Calculated properties

Task: estimate the DFT (PBE) result for CuAsTe2 (R3m, No. 160) (at p = 4 GPa).
Answer: mean atomic volume 22 Å³/atom

Q: What does PET-OMat-S (machine-learned potential) give for ordered Sn0.4Si0.6 (R-3m, No. 166)?
A: The mean atomic volume is 26 Å³/atom.

Q: What does rev-vdW-DF2 give for AuGaO2 (P4mm, No. 99)?
A: The mean atomic volume is 15 Å³/atom.

Task: estimate the MACE-MPA-0 (machine-learned potential) result for MgGeNBi (P3m1, No. 156).
Answer: mean atomic volume 23 Å³/atom

Task: estimate the PW91 result for SrPbZr2O6 (P4/mmm, No. 123).
Answer: mean atomic volume 15 Å³/atom

Q: What does PET-OMat-S (machine-learned potential) give for gamma-germanium(IV) nitride (Fd-3m, No. 227)?
A: The mean atomic volume is 10 Å³/atom.

Task: estimate the SCAN result for BiAsSe4 (Cm, No. 8).
Answer: mean atomic volume 27 Å³/atom

Q: What does SevenNet-0 (machine-learned potential) give for Cs2LiSbI6 (Fm-3m, No. 225) (-1.5% (001) biaxial strain)?
A: The mean atomic volume is 44 Å³/atom.

Task: estimate the SevenNet-l3i5 (machine-learned potential) result for CoNi2Si6 (I4/mmm, No. 139) (-1% (110) biaxial strain).
Answer: mean atomic volume 13 Å³/atom

Task: estimate the EAM (force field) result for AgCuAl2 (P2/m, No. 10) (+1.2% (001) biaxial strain) (remark: doubtful: it relaxed to a cell whose proportions differ from the given one's by over 8%).
Answer: mean atomic volume 16 Å³/atom

Task: estimate the r2SCAN meta-GGA result for KRbAl2Ge2O8 (P3, No. 143).
Answer: mean atomic volume 16 Å³/atom

Q: What does DFT (PBEsol) give for cubic indium(III) phosphide (F-43m, No. 216) (-1% (001) biaxial strain)?
A: The mean atomic volume is 25 Å³/atom.
When unstrained InP (F-43m) is measured, the volume is 25.27 Å³/atom (diffraction).

Q: What does GFN1-xTB (tight binding) give for ordered WS0.5Se1.5 (P3m1, No. 156)?
A: The mean atomic volume is 18 Å³/atom.

Task: estimate the MACE-MPA-0 (machine-learned potential) result for RuBiFe2O6 (R3) (at 3 GPa).
Answer: mean atomic volume 12 Å³/atom

Q: What does DFT-LDA give for Pb2TiVS6 (Pmm2) (-0.8% biaxial strain in the (001) plane)?
A: The mean atomic volume is 21 Å³/atom.

Q: What does PET-MAD-S 1.6 (machine-learned potential) give for AlBP2 (R3m, No. 160)?
A: The mean atomic volume is 16 Å³/atom.